DFT results

| compound | symmetry | case | functional | remark | result | measured |
|---|---|---|---|---|---|---|
| Ge3Si3N8 | R3 | - | HSE | - | theoretical largest gap near EF 4.523 eV; theoretical highest occupied to lowest unoccupied eigenvalue gap 4.523 eV | - |
| CuRb5Se3 | P31m | selenium-site tellurium, site fraction 1/9 | HSE | - | theoretical largest gap near EF 1.399 eV; theoretical highest occupied to lowest unoccupied eigenvalue gap 1.399 eV | - |
| GeSiO4 | Cmmm | neutral Ge vacancy, under +2% of biaxial strain in the (001) plane ({001} on the underlying tetragonal axes), 24-atom cell | GGA-PBEsol | doubtful: the moment doesn't fit the electron count, so bands are partly filled on this k-mesh | theoretical largest gap near EF 2.935 eV; theoretical highest occupied to lowest unoccupied eigenvalue gap 0.000 eV | - |
| Li4GeO4 (lithium orthogermanate) | Cmcm | germanium-site antimony, site fraction 1/4 | revTPSS | - | theoretical largest gap near EF 2.196 eV; theoretical highest occupied to lowest unoccupied eigenvalue gap 0.373 eV | - |
| α-gallium fluoride | - | gallium-site mercury, site fraction 1/8 | HSE | - | theoretical largest gap near EF 5.053 eV; theoretical highest occupied to lowest unoccupied eigenvalue gap 0.000 eV; total magnetic moment per cell 1 μB; highest spin moment of any atom 0.327 μB | undoped GaF3 (R-3c): band gap 9.8 eV |
| GeSi3O8 | C2 | B substituting for Si (site 1 of 2), 1 in 6 | HSE06@PBE | - | theoretical largest gap near EF 5.497 eV; theoretical highest occupied to lowest unoccupied eigenvalue gap 1.078 eV; total magnetic moment per cell 1 μB; highest spin moment of any atom 0.159 μB | - |
| NaAlI4 (sodium tetraiodoaluminate) | Pnma | - | GGA-PBE | - | theoretical largest gap near EF 3.487 eV; theoretical highest occupied to lowest unoccupied eigenvalue gap 3.487 eV | - |
| MgSiO3 | C2/m | neutral Mg vacancy, 30-atom cell | mBJ | - | theoretical largest gap near EF 4.626 eV; theoretical highest occupied to lowest unoccupied eigenvalue gap 0.000 eV | undoped MgSiO3 (enstatite, Pbca): band gap 8.8 eV (300 K, normal-incidence specular reflectance) |
| AgCl2Li | C2/m | - | PBE0@PBE | - | theoretical largest gap near EF 4.262 eV; theoretical highest occupied to lowest unoccupied eigenvalue gap 4.262 eV | - |
| FTeY | R-3m | neutral vacant fluorine site, 24-atom simulation cell | GGA-PBEsol | - | theoretical largest gap near EF 0.220 eV; theoretical highest occupied to lowest unoccupied eigenvalue gap 0.000 eV | - |
| LiNaNb2O6 | R3 | - | HSE | - | theoretical largest gap near EF 4.617 eV; theoretical highest occupied to lowest unoccupied eigenvalue gap 4.617 eV | - |
| MoS5Se3W3 | P3m1 | selenium-site antimony (site 1 of 3), site fraction 1/9 | LDA | - | theoretical largest gap near EF 0.494 eV; theoretical highest occupied to lowest unoccupied eigenvalue gap 0.000 eV | - |
| Nb2O5 (niobium pentoxide) | - | neutral vacant oxygen site (site 4 of 5) in a sheet, 28-atom simulation cell | HSE | - | theoretical largest gap near EF 3.602 eV; theoretical highest occupied to lowest unoccupied eigenvalue gap 0.377 eV; highest spin moment of any atom 0.704 μB | - |
| ZrTiO4 | I-4m2 | Bi substituting for Ti, 1 in 5 | GGA-PBEsol | - | theoretical largest gap near EF 1.244 eV; theoretical highest occupied to lowest unoccupied eigenvalue gap 0.120 eV | undoped ZrTiO4 (alloy, Pbcn): band gap 3.65 eV (diffuse reflectance at room temperature) |
| ordered Si0.5Sn0.5 | F-43m | neutral vacant silicon site, 32-atom simulation cell | HSE | doubtful: the moment doesn't fit the electron count, so bands are partly filled on this k-mesh | theoretical largest gap near EF 0.242 eV; theoretical highest occupied to lowest unoccupied eigenvalue gap 0.000 eV; total magnetic moment per cell 0.513 μB; highest spin moment of any atom 0.058 μB | - |
| beta-magnesium chloride | - | neutral lithium interstitial, +1% biaxial strain in the (0001) plane, 27-atom supercell | rVV10 | - | theoretical largest gap near EF 4.856 eV; theoretical highest occupied to lowest unoccupied eigenvalue gap 0.000 eV | undoped MgCl2 (R-3m): band gap 9.2 eV |